Calculated properties

Compound & Space group & Case & observed & Functional & Remark & Result \\
\hline
GaPdRhNi & F-43m, cubic & - & - & RPA@PBEsol & doubtful: it includes the strain energy of another functional's geometry & formation energy -0.4 eV/atom \\
alpha-quartz germania & - & uniaxial [0001] strain of -1% & unstrained GeO2 (P3121): volume 13.54 Å³/atom (298 K, diffraction) & rigid-ion Morse (force field) & - & volume 16 Å³/atom \\
SiTe3 & P4/mmm & - & - & r²SCAN & - & formation energy 0.3 eV/atom \\
Au2KAsO4 & I222, orthorhombic & - & - & PBEsol+U+D3(BJ) & doubtful: the gap is so narrow that the bands may be inverted & electron effective mass 0.49 m_e \\
Cu6PtNb2Ti & P4mm, tetragonal & - & - & r²SCAN & - & density of states within about 0.2 eV of the Fermi level 0.788 states/eV per atom \\
monoclinic iron(III) niobate & P2/c, monoclinic & under biaxial strain of +2% in the (001) plane, other dimensions fixed & - & HSE & - & largest spin moment on one atom 4.242 μB \\
Mg2CdSnO4 & Imm2 & - & - & LMBJ & - & hole mass (harmonic mean over directions) 0.567 m_e \\
C18H10Cl2O2S2 & P-1, triclinic & uniaxial [100] strain of +1.5% & - & r²SCAN+D3(BJ) & - & energy relative to the unstrained cell 0.071 meV/atom; uniaxial stress, positive in tension 0.143 GPa \\
AlAg7 & Fmmm, orthorhombic & [010]–[100] shear strain: +1.5% & - & EAM (force field) & - & energy relative to the unstrained cell 0.537 meV/atom; shear stress 0.673 GPa \\
Rb2AsGeH & P21/m, monoclinic & - & - & SG4 & - & formation energy -0.2 eV/atom \\
MoWTi2S8 & Pmm2, orthorhombic & - & - & rev-vdW-DF2 & - & reflectance at 589 nm 33.95 %; refractive index at 589 nm 3.670; refractive index at 193 nm 1.436; extinction coefficient at 193 nm 1.969 \\
C12H12O4 & C2/m, monoclinic & - & volume 9.20 Å³/atom (293 K, diffraction) & r²SCAN+D4 & - & volume 9 Å³/atom \\
Pt3Fe & I4/mmm, tetragonal & - & Pt3Fe (Pm-3m): volume 14.42 Å³/atom (diffraction) & BEEF-vdW & not the ground state & volume 15 Å³/atom \\
molybdenum diselenide (MoSe2) & C2/m, monoclinic & at 1.5 GPa & - & DFT-LDA & - & volume 19 Å³/atom \\
dicesium uranyl tetrachloride (Cs2UO2Cl4) & C2/m, monoclinic & - & - & LDA+U & doubtful & hole mass (harmonic mean over directions) 3.980 m_e \\
HgCdBeSe3 & P3m1, trigonal & -0.5% biaxial strain parallel to (0001) & - & HSE & - & strain normal to the (0001) plane 0.340 % \\
C14H16Cu2N8S4 & P-1, triclinic & - & - & rVV10 & - & largest spin moment on one atom 0.448 μB \\
ordered Sn0.5Ge0.5 & C2/m, monoclinic & -1.2% biaxial strain parallel to (010) & - & revTPSS & - & volume 22 Å³/atom \\
HfMg2GeO6 & R3, rhombohedral & R3 ordered phase, 23% dissimilar pairs & - & HSE & - & energy relative to the R3 order with 46% unlike pairs 68.27 meV/atom \\
Fe4PbAs10O22 & P-1, triclinic & under biaxial strain of +1% in the (001) plane, other dimensions fixed & - & r²SCAN+rVV10 & not the ground state & largest spin moment on one atom 4.087 μB \\
Zn2IrY3 & P4/mmm, tetragonal & - & - & HSE & doubtful: it includes the strain energy of another functional's geometry & formation energy -0.6 eV/atom \\
Cd4Hg2SeSTe4 & C222 & +0.5% biaxial strain in the (001) plane & - & HSE & - & lattice constant a 6.430 Å; lattice constant b 19.14 Å; lattice constant c 6.357 Å; density 6.251 g/cm³; mean distance to the nearest neighbour 2.722 Å; shortest distance from Se to its first shell of neighbours 2.709 Å \\
Ta2MgBa3S9 & P-3m1, trigonal & - & - & mBJ & - & hole mass (harmonic mean over directions) 0.667 m_e \\
C16H28CuN2O2 & C2/c, monoclinic & -2.25% biaxial strain parallel to (100) & - & mBEEF & - & magnetic moment 0.0 μB/atom \\